With r2SCAN+rVV10, we obtain for PtNi2Se6 (C2/m) a Ni-3d N(EF) per eV per Ni atom of 0.61, a Pt-5d N(EF) per eV per Pt atom of 0.22 and a Se-4p N(EF) per eV per Se atom of 0.37.

With r2SCAN, we obtain for LuCrO4Cl (C2/m) a Cl 3p PDOS per atom integrated over occupied states of 5.4, a barycentre of the filled part of the Cl 3p band referenced to the valence band edge Ev of -1.30 eV, an O 2p PDOS per atom integrated over occupied states of 4.7 and a barycentre of the filled part of the O 2p band referenced to the valence band edge Ev of -3.37 eV.

With r2SCAN, we obtain for K2CdCr2O8·2H2O (P-1) a conduction-band effective mass at 5° from [110] of 2.9 m_0, a conduction-band effective mass at 8° from [101] of 6.0 m_0 and a conduction-band effective mass at 11° from [1−1−1] of 8.4 m_0.

Calculations on LaCaSrSbO6 (P-1) with r2SCAN yield an elastic constant C45 of -6.0 GPa, an elastic constant C46 of 6.2 GPa and an elastic constant C56 of -4.5 GPa.

With r2SCAN, we obtain for CaPdZn2 (Pnma) an average net Bader charge per Ca atom of 1.38 e, an average net Bader charge per Pd atom of -1.10 e and an average net Bader charge per Zn atom of -0.14 e.

Calculations on In3Rh2Sc3 (P-62m) with r2SCAN yield a principal EFG component Vzz at the In site of -10.4 ×10²¹ V/m², an EFG asymmetry (In) of 0.81, a magnitude of the In quadrupole coupling constant of 195 MHz and a frequency of the uppermost In NQR line of 30.7 MHz.

Calculations on C16H12Cl3FeN2O2 (P-1) with r2SCAN+rVV10 yield a magnetic moment of 0.00 μB/atom.

In the lab, GeO2 (rutile, P42/mnm) shows a band gap of 4.68 eV. Calculations on monoclinic GeO2 (P21/c) with HSE06 yield a theoretical band-gap energy of 4.07 eV.

Calculations on CaAsP (C2) with r2SCAN yield a ΔEf of -0.86 eV atom⁻¹.

With r2SCAN+rVV10, we obtain for Pb3SI3Br (P21/m) a magnitude of the Br quadrupole coupling constant of 71.9 MHz and a frequency of the uppermost Br NQR line of 36.0 MHz.

Calculations on Cu2Y2O2TeS (P4mm) with r2SCAN + spin-orbit coupling yield an energy separation of the spin-split valence bands of 0.00 meV, a linear-in-k valence-band spin-splitting parameter of 0.06 eV Å and a conduction band spin-splitting energy of 0.00 meV.

With r2SCAN, we obtain for the 121Sb Mössbauer spectrum of YAu2Sb (R3m) an isomeric shift of Sb referred to InSb of 0.36 mm/s, a nuclear quadrupole coupling constant of antimony of 9.45 mm/s, a principal EFG component Vzz at the Sb site of -21.5 ×10²¹ V/m² and an EFG asymmetry (Sb) of 0.00.

With r2SCAN, we obtain for Co4Ca3As4 (I-43m) a largest on-site spin moment (sphere-integrated) of 1.05 Bohr magnetons and an energy change from the most favourable altermagnetic order to the most favourable competing order of -81 meV per magnetic atom.

Experimentally, NbSrO3 (Pnma) has a volume of 13.07 Å³/atom (diffraction). With r2SCAN, we obtain for NbSrO3 (Cmcm) a volume of 13.6 Å^3/atom.

With r2SCAN+rVV10, we obtain for C10H8CdCl2N2 (Pban) a bulk modulus B of 24 GPa.

With r2SCAN+rVV10, we obtain for CsPbInSe3 (Cmcm) a theoretical smallest direct band-gap energy Eg,dir of 1.57 eV and a theoretical band gap with SOC of 1.12 eV.